{"formula": "cubic Cr2Ir", "sg": "Fd-3m, No. 227", "case": "+1% biaxial strain parallel to (001)", "xc": "DFT (PBEsol)", "volume [Å³/atom]": 12.1}
{"formula": "rhombohedral Ge6SnTe8", "sg": "R-3, No. 148", "xc": "r2SCAN+rVV10", "volume [Å³/atom]": 30.9}
{"formula": "cubic RhGa", "sg": "P2_13, No. 198", "case": "+1% biaxial strain parallel to (001)", "lab value": "unstrained RhGa (Pm-3m): volume = 13.55 Å³/atom (diffraction)", "xc": "optPBE-vdW", "volume [Å³/atom]": 14.7}
{"formula": "orthorhombic Zr2CrMnCo2", "sg": "Cmcm, No. 63", "case": "+1.5% biaxial strain parallel to (100)", "xc": "DFT (PBEsol)", "remark": "doubtful", "volume [Å³/atom]": 14.0}
{"formula": "HfRh5", "sg": "Cmmm", "case": "+3% biaxial strain in the (100) plane", "xc": "DFT (r2SCAN)", "volume [Å³/atom]": 15.0}
{"formula": "rhombohedral ordered GaSe0.5S0.5", "sg": "R3m, No. 160", "case": "R3m ordered phase, 33% dissimilar pairs", "xc": "HSE06+D3", "volume [Å³/atom]": 23.6}
{"formula": "rhombohedral phosphorus", "sg": "R-3m, No. 166", "lab value": "P (Cmce): volume = 19.03 Å³/atom (293 K, diffraction)", "xc": "PET-OMAD-S+D3(BJ) (machine-learned potential)", "volume [Å³/atom]": 19.3}
{"formula": "Ca2MgAg4Ga3", "sg": "P-4m2", "xc": "hybrid DFT (HSE06)", "volume [Å³/atom]": 21.7}